First-principles data

At the r²SCAN level, Mg3CdTe4 in P-4m2 shows a r2SCAN+rVV10 band gap at room temperature of 2.18 eV. As measured, Mg3CdTe4 (alloy, F-43m) has a band gap of 2.8 eV (film).
At the r²SCAN level, HgCd₃Se₄ in P-43m, cubic shows a r2SCAN+rVV10 band gap at room temperature of 0.50 eV.